wurtzite boron phosphide [P63mc], +3% uniaxial strain parallel to [0001] | PBEsol | volume per atom: 11.9 A^3/atom [measured: unstrained BP (F-43m): volume = 11.77 Å³/atom (diffraction)]
TiWAl6 [P4/mmm] | SevenNet-l3i5 (machine-learned potential) | Hill shear modulus: 35.65 GPa | polycrystalline Young's modulus (Hill): 97.96 GPa | C11: 169.1 GPa | C12: 154.3 GPa | C13: 87.44 GPa | C33: 178.5 GPa
L12 trititanium aluminide | PBE | computed band gap: 0.00 eV [measured: Ti3Al (P63/mmc): band gap = 0 eV (metallic, no gap)]
NaCl-type zirconium monophosphide | LDA | volume per atom: 17.6 A^3/atom [measured: volume = 18.30 Å³/atom (diffraction)]
rock salt lutetium monosulfide, (001) plane strained biaxially by +1.5% | WC | mean density of states in a window of roughly ±0.2 eV centred on E_F: 0.408 states/eV per atom | average Fermi velocity: 9.506 10⁵ m/s | E(ε) − E(0): 7.915 meV per atom | avg. in-plane stress (+ = tension): 4.198 GPa
wurtzite gallium nitride [P63mc], (0001) plane strained biaxially by +0.75% | PBEsol | E(ε) − E(0): 1.244 meV per atom
B1 rubidium chloride | PBEsol | Hill shear modulus: 8.41 GPa | polycrystalline Young's modulus (Hill): 21.59 GPa | C11: 39.09 GPa | C12: 5.39 GPa | C44: 5.07 GPa [measured: shear modulus = 7.61 GPa (rock salt, 298 K, Hill average from single-crystal stiffnesses, ultrasonic pulse), Young's modulus = 21 GPa (cubic, polycrystal, 293 K), C11 = 36.3 GPa (295 K), C12 = 6.2 GPa (rock salt, single crystal), C44 = 4.75 GPa (B1, single crystal, 298 K, adiabatic)]
Lu3TiN4 [Pm-3m] | PW91 (remark: doubtful: it includes the strain energy of another functional's geometry) | energy relative to the composition-weighted average of LuN and TiN in their Fm-3m forms: 102.3 meV per atom
B20 ruthenium monosilicide | PET-OMAD-S (machine-learned potential) | Hill shear modulus: 90.75 GPa | polycrystalline Young's modulus (Hill): 237.0 GPa | C11: 285.2 GPa | C12: 162.5 GPa | C44: 118.0 GPa | Poisson's ratio (Voigt–Reuss–Hill average): 0.306
defect chalcopyrite zinc indium selenide | PBEsol | Hill shear modulus: 18.92 GPa | polycrystalline Young's modulus (Hill): 47.95 GPa | C11: 48.98 GPa | C12: 28.70 GPa | C13: 25.87 GPa
InSc2N3 [I-4m2] | PBEsol | Hill shear modulus: 45.24 GPa | polycrystalline Young's modulus (Hill): 122.9 GPa | C11: 230.6 GPa | C12: 81.19 GPa | C13: 127.0 GPa
ScCl3 (scandium chloride) [Pm-3m] | r2SCAN | volume per atom: 30.6 A^3/atom [measured: ScCl3 (R-3): volume = 26.11 Å³/atom (293 K, diffraction)]